MgZn₂O₃ in Pmn2₁ / HSE06 hybrid DFT / calculated smallest direct gap: 2.958 eV; vs experiment: MgZn2O3 (alloy, P63mc): band gap 3.99 eV (film, optical transmission)
NbPdSi in Pnma, (010)-oriented surface, 3.7 Å film / r2SCAN meta-GGA / work function: 4.39 eV
MnFe₂Co₃ in P4/mmm / PBEsol+DMFT / calculated band gap: 0.00 eV
Zr₂AgAl₂ in P4/mbm, neutral Zr monovacancy, 40-atom cell / HSE06 hybrid DFT / density of states within about 0.4 eV of the Fermi level: 0.406 states/eV per atom
SrRu₂O₆ in P3̄1m / DFT-LDA / formation energy: -1.82 eV/atom
Na₂LaYTeS₃ in Pm / r2SCAN meta-GGA / mean electron effective mass: 0.55 m_e
RuAl₂ in I4/mmm / HSE06 hybrid DFT / calculated widest gap near the Fermi level: 0.478 eV / calculated gap between filled and empty levels: 0.478 eV; vs experiment: RuAl2 (Fddd): band gap 0.3 eV (polycrystal, 95% dense, Arrhenius fit of resistivity above 500 K)
ZrNb₂Si₂C₅ in P3m1, As incorporated on the C sublattice (next to 4 Nb), 1 in 20 / r2SCAN meta-GGA / density of states within about 0.4 eV of the Fermi level: 0.238 states/eV per atom
Au₂Zn₃ in P3̄m1, (112̄0)-oriented surface, 8.6 Å film / r²SCAN+D3(BJ) (remark: doubtful) / density of states within about 0.2 eV of the Fermi level: 0.292 states/eV per atom
RhCuAl₂ in Fm3̄m, neutral Rh monovacancy, 32-atom cell / HSE06 hybrid DFT / density of states within about 0.4 eV of the Fermi level: 0.314 states/eV per atom
NaMn₃O₆ in C2/m, S incorporated on the O sublattice (site 1 of 2), 1 in 18 / DFT-LDA / calculated widest gap near the Fermi level: 0.431 eV / calculated gap between filled and empty levels: 0.000 eV
Na₂Li₂IrO₄ in C2/m, (001)-oriented surface, 18.0 Å film / DFT (PBEsol) / largest spin moment on one atom: 0.522 μB